First-principles data

Calculations on In replacing Al in tetragonal AgAlTe2 (space group I-42d, no. 122) (sublattice concentration 1/10) with DFT (LDA) yield a substitution energy of 0.4 eV. With DFT-PBE, we obtain for Ga4Al4PNSb6 (space group I-42m) a density of states within about 0.4 eV of the Fermi level of 0.110 states/eV per atom. With DFT-HSE06, we obtain for the orthorhombic ordered Zr0.5Ti0.5O2 (100) surface (space group Pmma, no. 51) (slab thickness = 7.8 Å) a theoretical smallest direct gap of 4.479 eV. Measurements on bulk Zr0.5Ti0.5O2 (alloy, Pbcn) find a band gap of 3.65 eV (diffuse reflectance at room temperature). Calculations on the rhombohedral Pb2CGe (11-20) surface (space group R3m, no. 160) (slab thickness = 8.2 Å) with r²SCAN+SOC (remark: doubtful) yield a density of states within about 0.2 eV of the Fermi level of 0.429 states/eV per atom. Calculations on the monoclinic Li4SiGeO6 (010) surface (space group Cm, no. 8) (slab thickness = 9.5 Å) with HSE06@PBE yield an electron affinity of 1.4 eV. Calculations on the monoclinic ordered Ta0.5Nb0.5C (100) surface (space group C2/m, no. 12) (slab thickness = 9.0 Å) with DFT-PBE yield a surface energy of 1.5 J/m². With PBE+rVV10L, we obtain for tetragonal Fe2AsI (space group P4mm, no. 99) (remark: doubtful: it includes the strain energy of another functional's geometry) an energy of formation of 0.0 eV per atom. Calculations on Zr replacing Hf in hexagonal Hf2Ti2AlN3 (space group P63/mmc, no. 194) (with 8.33% zirconium) with DFT-PBE yield a density of states within about 0.4 eV of the Fermi level of 0.294 states/eV per atom. Calculations on a neutral H monovacancy (site 3 of 4) in monoclinic CaMgH4 (space group P21/m, no. 11) (24-atom supercell) with DFT (LDA) (remark: doubtful: a missing or small moment may come from starting with too little spin, or none) yield a net spin moment of the cell of 0.000 μB and a largest spin moment on one atom of 0.000 μB. Calculations on monoclinic ordered Sc0.8Al0.2N (space group C2/m, no. 12) with DFT-PBE yield a lowest optical phonon at the zone centre (negative if imaginary) of 190.1 cm⁻¹. Calculations on zincblende BN with DFT (LDA) (remark: doubtful: it includes the strain energy of another functional's geometry) yield an energy of formation of -1.6 eV per atom. In experiments on it, the formation enthalpy is -266.9 kJ/mol (powder, 298.15 K, fluorine bomb calorimetry). With rSCAN, we obtain for a 2D form of orthorhombic PbI2 (space group Cmce, no. 64) (4-layer slab) an ionization potential of 6.4 eV. With HSE06@PBE, we obtain for a 2D form of trigonal ordered In0.5Ga0.5Se (space group P-3m1, no. 164) (2-layer slab) a theoretical band gap of 1.7 eV. With PBE+D3(BJ), we obtain for monoclinic TaNbWSe4S2 (space group Cm, no. 8) an energy of formation of -0.9 eV per atom. With WC, we obtain for hexagonal AgBiBa6N2 (space group P-6m2, no. 187) an energy of formation of -0.8 eV per atom. Calculations on the (100) surface of SrZnNF (space group P4/nmm) (7.3 Å film) with DFT-PBEsol yield an electron affinity of 3.6 eV.